Computed values

Calculations on Ni5GeB2 (space group I4/mcm) with r2SCAN yield a volume of 9.7 Å³/atom. Calculations on Ca2TiO4 (space group Pbam) with r2SCAN yield a shear modulus of 80 GPa and a Young's modulus of 202 GPa. Calculations on CdIn3SbTe4 (space group Pa-3) with r²SCAN+rVV10 yield a density of 5.96 g/cm³, an energy above competing phases of 38 meV/atom and a cohesive energy of 2.83 eV/atom. Calculations on YPd5Ag2Hg2 (space group Cmmm) with r2SCAN yield a volume of 17.5 Å³/atom. Calculations on ZrCoP (space group P-62m) with r2SCAN yield a shear modulus of 93 GPa and a Young's modulus of 239 GPa. Calculations on Nb2O5 (niobium pentoxide) (space group Pmmn) with r²SCAN+rVV10 yield a shear modulus of 56 GPa and a Young's modulus of 150 GPa. Experimentally, Nb2O5 (P2/m) has a shear modulus of 58.5 GPa (polycrystal, 295 K, sonic resonance). Experimentally, Nb2O5 (phase not stated) has a Young's modulus of 150 GPa (ceramic, 293 K, hot pressed, approximate value). With r²SCAN+rVV10, we obtain for Ba5(BO3)3Br (space group C2221) a net moment of 0.00 μB/atom. With r2SCAN, we obtain for Sr2Ca2Be3(SO4)F12 (space group P-4m2) a density of 3.24 g/cm³, an energy above competing phases of 27 meV/atom and a cohesive energy of 5.35 eV/atom. Calculations on the (10-10) surface of Zr2NiP2 (space group P63/mmc) (no spin) with r2SCAN yield a surface energy of 1.89 J/m2. Calculations on Li3Mg2NbO6 (space group C2/m) with HSE06 yield an energy of formation of -2.60 eV/atom. Calculations on chalcopyrite InAlAs2 with HSE06 with spin-orbit coupling yield a calculated band gap of 1.47 eV. Calculations on NiCr2O7 (nickel dichromate) (space group P21) with r²SCAN+U yield a volume of 14.9 Å³/atom. Calculations on Ti3Re2AlB4 (space group P63/mmc) with r2SCAN yield a volume of 11.2 Å³/atom. With r2SCAN, we obtain for WNi10Cu6Al (space group Pmm2) (remark: the magnetic order is undecided) a net moment of 0.09 μB/atom. With r2SCAN, we obtain for Mg3Mo2O9 (space group Pnma) a volume of 14.1 Å³/atom. With r2SCAN, we obtain for PdTl2 (space group I4/mcm) a net moment of 0.00 μB/atom.